{"compound": "HfNbCN", "space_group": "R3m", "system": "V_N^×, 28-atom supercell, elemental reference states", "method": "r2SCAN+SOC", "remark": "doubtful: it includes the strain energy of another functional's geometry", "defect formation energy [eV]": 2.54}
{"compound": "RuNiSi2 (001) surface", "space_group": "P2_1", "system": "t_film = 13.7 Å", "method": "MACE-MPA-0 (machine-learned potential)", "surface energy [J/m²]": 1.60}
{"compound": "YIn3N4", "space_group": "Pm-3m", "method": "LAK", "density of states within about 0.4 eV of the Fermi level [states/eV per atom]": 0.060}
{"compound": "SnSi2Ge3", "space_group": "Imm2", "system": "V_Ge^× (next to 2 Ge and 2 Sn), 30-atom supercell, elemental reference states", "method": "r2SCAN", "remark": "doubtful: it includes the strain energy of another functional's geometry", "defect formation energy [eV]": 2.21}
{"compound": "rhodochrosite (MnCO3)", "space_group": "R-3c", "system": "neutral O interstitial, 40-atom cell", "method": "r2SCAN", "net spin moment of the cell [μB]": 0.000, "largest spin moment on one atom [μB]": 4.241}
{"compound": "ordered Hf0.2Ti0.8Se2", "space_group": "P-3m1", "system": "Sb_Ti (site 2 of 2), substitution level 1/12", "method": "PBE+D3(BJ)", "lattice constant a [Å]": 3.577, "lattice constant c [Å]": 29.36, "mean distance from the doped site to its 6 nearest neighbours [Å]": 2.730, "change in volume per atom [%]": 2.189}
{"compound": "Na2TaNbO6", "space_group": "R3", "method": "PBE", "energy of mixing from NaNbO3 and NaTaO3 in the R3c structure [meV/atom]": 2.253}
{"compound": "Zr", "system": "(10-10) film, about 11 Å thick, with Ti for the outermost Zr", "method": "PBE", "density of states within about 0.2 eV of the Fermi level [states/eV per atom]": 1.492, "spin polarisation near the Fermi level [%]": 12.02, "largest spin moment on one atom [μB]": 1.174}
{"compound": "ordered AlP0.5As0.5 (11-20) surface", "space_group": "R3m", "system": "t_film = 4.0 Å", "method": "PBE+D3", "electron affinity [eV]": 3.53}
{"compound": "perovskite magnesium metagermanate (100) surface", "system": "t_film = 7.7 Å", "method": "PBEsol", "surface energy [J/m²]": 1.51}
{"compound": "PtSn4 (110) surface", "space_group": "Ccce", "system": "t_film = 11.2 Å", "method": "PBEsol", "work function [eV]": 4.18, "measured": "PtSn4 (orthorhombic PtSn4, Ccce): work function = 4.7 eV (film, (010) face, photoemission secondary electron cut-off)"}
{"compound": "GaAl2P3 (100) surface", "space_group": "I-4m2", "system": "t_film = 7.7 Å", "method": "r2SCAN", "remark": "doubtful: it includes the strain energy of another functional's geometry", "surface energy [J/m²]": 0.99}
{"compound": "MgZn2O3", "space_group": "Cm", "method": "SevenNet-l3i5 (machine-learned potential)", "energy of formation [eV per atom]": -1.84}
{"compound": "HfVN2 (001) surface", "space_group": "Pmmn", "system": "t_film = 10.2 Å", "method": "PBE", "work function [eV]": 3.64}
{"compound": "nickel trialuminide (NiAl3)", "space_group": "R-3m", "system": "(11-20) face, t_film = 5.7 Å", "method": "MACE-MPA-0 (machine-learned potential)", "surface energy [J/m²]": 1.18}
{"compound": "Si2CGe", "space_group": "Pmn21", "system": "B substituting for C, 25% B", "method": "PBE", "lattice constant a [Å]": 3.377, "lattice constant b [Å]": 6.355, "lattice constant c [Å]": 5.753, "mean distance from the doped site to its 4 nearest neighbours [Å]": 2.016, "change in volume per atom [%]": 2.697}
{"compound": "hR3-calcium disilicide", "system": "Ge_Si, -1.2% (0001) epitaxial strain, dopant fraction 1/32", "method": "PBEsol", "lattice constant a [Å]": 3.764, "lattice constant c [Å]": 15.75, "mean distance from the doped site to its 3 nearest neighbours [Å]": 2.435, "change in volume per atom [%]": 0.030}
{"compound": "ordered In0.5Ga0.5P (100) surface", "space_group": "Pmn2_1", "system": "t_film = 8.0 Å", "method": "HSEsol", "calculated band gap [eV]": 2.38, "measured": "bulk In0.5Ga0.5P (phase not stated): band gap = 1.8 eV"}
{"compound": "AlB2N3 (100) surface", "space_group": "Imm2", "system": "t_film = 5.5 Å", "method": "HSEsol", "calculated band gap [eV]": 3.94}
{"compound": "Ca3PI3", "space_group": "I4_132", "system": "Cu_i^×, 28-atom supercell, elemental reference states", "method": "BLYP", "remark": "doubtful: it includes the strain energy of another functional's geometry", "defect formation energy [eV]": 2.52}
{"compound": "ordered TiSe0.5S0.5 (100) surface", "space_group": "Imm2", "system": "t_film = 10.0 Å", "method": "PBE", "work function [eV]": 3.69}
{"compound": "titanium pyrophosphate (TiP2O7)", "space_group": "P2_1", "method": "HSE03", "calculated band gap [eV]": 4.17}
{"compound": "rhombohedral antimony", "system": "V_Sb^×, biaxial ε∥ = -2% on (0001), 32 atoms/cell", "method": "PBEsol", "density of states within about 0.4 eV of the Fermi level [states/eV per atom]": 0.357}
{"compound": "C40 tantalum digermanide", "method": "PET-OMAD-S (machine-learned potential)", "energy of formation [eV per atom]": -0.32}
{"compound": "MgZnSn4O10", "space_group": "Amm2", "system": "Sb_Sn (site 1 of 2), substitution level 1/12", "method": "r2SCAN", "calculated widest gap near the Fermi level [eV]": 1.559, "calculated gap between filled and empty levels [eV]": 0.000}
{"compound": "LaSe", "system": "(001) film, about 9 Å thick, with Mn for the outermost La", "method": "PW91", "net moment [μB per atom]": 1.57}
{"compound": "Na2CdSnTe4", "space_group": "I-42m", "method": "PBEsol", "bulk modulus [GPa]": 24}
{"compound": "WSi2", "system": "(001) film, about 8 Å thick, with Ge for the outermost Si", "method": "PBE", "density of states within about 0.2 eV of the Fermi level [states/eV per atom]": 0.600}
{"compound": "ordered Ge0.5Si0.5O2", "space_group": "C222_1", "system": "Ge_Si^×, 24-atom supercell, elemental reference states", "method": "PET-MAD-S 1.6 (machine-learned potential)", "defect formation energy [eV]": 3.76}
{"compound": "HfZrSi2O8", "space_group": "I-4m2", "method": "PBE", "volume [Å³ per atom]": 11.1}
{"compound": "iron palladium (FePd)", "space_group": "P6_3/mmc", "system": "(10-10) face, t_film = 9.3 Å", "method": "PBEsol", "net moment [μB per atom]": 1.64}
{"compound": "LiCuIn4 (100) surface", "space_group": "I422", "system": "t_film = 10.1 Å", "method": "PBE", "calculated band gap [eV]": 0.00}